Ag<sub>2</sub>SbOF<sub>5</sub> [Imm2, orthorhombic]
functional: SevenNet-0+D3(BJ) (machine-learned potential)
lowest zone-center optical phonon frequency (negative if imaginary): -47.05 cm^-1

TlHBr<sub>2</sub> [I4/mcm, tetragonal]
functional: DFT (LDA)
calculated lowest direct bandgap: 2.418 eV

intermetallic LaGa<sub>2</sub> [P6/mmm, hexagonal]
functional: PET-OMat-S (machine-learned potential)
cell volume per atom: 24.1 Å^3/atom
measured: volume = 23.79 Å³/atom (diffraction)

Li<sub>2</sub>MgSiS<sub>4</sub> [I-4, tetragonal], under biaxial strain of +2% in the (001) plane
functional: B1WC
calculated lowest direct bandgap: 4.591 eV

AgCdPS<sub>4</sub> [I-4, tetragonal]
functional: DFT-PBEsol
elastic stiffness constant C<sub>13</sub>: 33.20 GPa
elastic stiffness constant C<sub>33</sub>: 51.66 GPa
elastic stiffness constant C<sub>44</sub>: 16.84 GPa
Poisson's ratio (Voigt–Reuss–Hill average): 0.342
polycrystalline longitudinal sound velocity: 3.635 km/s
transverse acoustic velocity v<sub>T</sub> in polycrystalline form: 1.781 km/s

iron cobalt germanide FeCo<sub>2</sub>Ge [P4/mmm, tetragonal], +1.6% (001) biaxial strain, out-of-plane dimension fixed
functional: DFT-PBEsol
mean nearest-neighbor separation: 2.476 angstrom
minimum distance from Ge to its nearest neighbors: 2.476 angstrom
distance from germanium to the furthest atom in its first coordination sphere: 2.476 angstrom

intermetallic Ir<sub>2</sub>CoPt [P4mm, tetragonal], AFM ↑↓↑↓
functional: DFT (LDA)
remark: doubtful
relative energy vs. the run started with all spins parallel: 67.53 meV per Co atom

InAlTe2 [Cm]
functional: DFT-PBEsol
calculated lowest direct bandgap: 0.469 eV

Ni6ZnPb [P-6m2]
functional: DFT (r2SCAN)
formation energy: 0.06 eV atom⁻¹

LuAu2 [P6/mmm], +3.6% uniaxial strain along [0001]
functional: vdW-DF-cx
mean density of states in a window of roughly ±0.2 eV centred on E<sub>F</sub>: 0.587 states/eV per atom
Fermi velocity averaged over the Fermi surface: 6.123 10⁵ m/s
axial stress under uniaxial loading (tensile positive): 4.478 GPa

InGa2B2As5 [R3m]
functional: MACE-MPA-0 (machine-learned potential)
remark: without LO-TO splitting
ω<sub>max</sub>(Γ): 454 cm^-1

Rb2PbHfSe4 [P2/m], on the lattice of K2PbHfSe4
functional: hybrid DFT (HSE06)
calculated E<sub>g</sub>: 1.12 eV

niobium molybdenum oxide Nb<sub>2</sub>MoO<sub>8</sub> [Cmm2, orthorhombic]
functional: MGGAC
calculated E<sub>g</sub>: 1.86 eV

yttrium scandium indium nitride YSc<sub>3</sub>In<sub>2</sub>N<sub>6</sub> [Amm2, orthorhombic], -3.6% (001) biaxial strain, out-of-plane dimension fixed
functional: vdW-DF-cx
remark: doubtful
orientationally averaged effective hole mass (harmonic average): 0.491 m₀

lead cadmium tin sulfide Pb<sub>2</sub>CdSn<sub>2</sub>S<sub>5</sub> [R-3m, rhombohedral]
functional: PET-OMat-S (machine-learned potential)
remark: without LO-TO splitting
ω<sub>max</sub>(Γ): 230 cm^-1

gold germanide Au<sub>2</sub>Ge<sub>3</sub> [P6<sub>3</sub>/mmc, hexagonal]
functional: HSEsol
cell volume per atom: 19.4 Å^3/atom

intermetallic AgCu<sub>3</sub>Ga<sub>3</sub> [I4mm, tetragonal]
functional: r²SCAN+SOC
formation energy: 0.01 eV atom⁻¹

titanium vanadium chromium nitride TiV<sub>2</sub>CrN<sub>4</sub> [Imma, orthorhombic], ordering with Imma symmetry, 46% of pairs unlike
functional: DFT (r2SCAN)
remark: doubtful: it includes the strain energy of another functional's geometry
formation energy: -1.31 eV atom⁻¹

MnP-type rhodium monoarsenide
functional: DFT (r2SCAN)
distance from arsenic to the furthest atom in its first coordination sphere: 2.629 angstrom

intermetallic Ta<sub>2</sub>Nb<sub>2</sub>Ru<sub>5</sub> [Immm, orthorhombic]
functional: DFT (r2SCAN)
K<sub>0</sub>: 254 GPa

CdSnSeTe, 2D sheet
functional: WC
remark: doubtful
electron affinity: 4.56 eV

ordered Rb<sub>1.5</sub>K<sub>0.5</sub>CuSb [Pm, monoclinic]
functional: hybrid DFT (HSE06)
cell volume per atom: 35.7 Å^3/atom

Ca<sub>6</sub>SnSiNF [F-43m, cubic]
functional: vdW-DF3-opt1
remark: doubtful: the gap is so narrow that the bands may be crossed or inverted
calculated lowest direct bandgap: 0.080 eV

Pb<sub>2</sub>ScBiSn<sub>2</sub>O<sub>9</sub> [Cmmm, orthorhombic]
functional: DFT (r2SCAN)
CBM effective mass: 0.45 m₀